First-principles data

HSE06 gives ThSi2 (space group P6/mmm) a V/N of 20.2 Å3/atom. Measurements on it find a volume of 20.38 Å³/atom (diffraction).
LDA predicts that pyrochlore Zr2Nd2O7 has a V/N of 13.4 Å3/atom. When Zr2Nd2O7 (Fd-3m) is measured, the volume is 13.86 Å³/atom (diffraction).